DFT results

Formula; Space group; System; Functional; Incompressibility [GPa]; experiment
YNiB4; Cmmm, No. 65; -; DFT-r2SCAN; 203; -
gamma'-MoC; -; -; DFT-r2SCAN; 349; -
TiNbGaC; R-3m; -; DFT-r2SCAN; 167; -
MgRh6As4; P-6m2, No. 187; -; DFT-PBE; 175; -
MnBe4Al; F-43m, No. 216; -; DFT-r2SCAN; 123; -
K2B2O3S; P1; -; r2SCAN+rVV10; 33; -
Ni2PdF6; P42/mnm; -; DFT-r2SCAN; 117; -
LiNO3; R-3c, No. 167; -; DFT-r2SCAN; 47; bulk modulus = 40 GPa
TaFeB3; Cmcm, No. 63; -; DFT-r2SCAN; 269; -
LiHg2InTe4; I-42m; -; r2SCAN+rVV10; 34; -
shandite Ni3Sn2S2; -; -; DFT-r2SCAN; 82; -
α-KHF2; -; -; DFT-PBE; 24; bulk modulus = 25.1 GPa (powder)
NaBeSb; P63/mmc, No. 194; -; DFT-r2SCAN; 37; -
PtPb2; Pnnm, No. 58; -; DFT-r2SCAN; 67; -
TlHgInTe4; I-4, No. 82; -; r2SCAN+rVV10; 28; -
CoAlSi; Pnma, No. 62; -; DFT-r2SCAN; 162; -
Er2Yb2Mg3; I4/mmm, No. 139; -; DFT-PBE; 31; -
Sr2Be3O5; P-6, No. 174; without spin polarization; DFT-r2SCAN; 118; -
Fe2S3; Cmc21; -; r2SCAN+rVV10; 29; -
Y3Ni2; Cmmm; -; DFT-r2SCAN; 65; -
BiCuSe2; Pnma, No. 62; -; r2SCAN+rVV10; 51; -
Al2TeO6; R3, No. 146; -; DFT-r2SCAN; 164; -
W2Cr7Os3C8; P-6m2, No. 187; -; DFT-r2SCAN; 369; -
CsIn2SbO6; C2/m, No. 12; -; DFT-r2SCAN; 53; -
MgTi3N; Pm-3m, No. 221; -; DFT-PBE; 140; -
KMoO3; Pm-3m, No. 221; -; r2SCAN+U; 198; -
Cs2C7N10; P1; -; r2SCAN+rVV10; 24; -
CsGdPt6B2; P6/mmm, No. 191; -; DFT-r2SCAN; 49; -
A15 V3Ge; -; -; DFT-PBE; 185; bulk modulus = 168 GPa
Hf2NiBe3; R-3m, No. 166; -; DFT-r2SCAN; 130; -
LiEuS2; R-3m, No. 166; -; DFT-r2SCAN; 44; -
Cu3BrCl2; Imm2, No. 44; without spin polarization; r2SCAN+rVV10; 58; -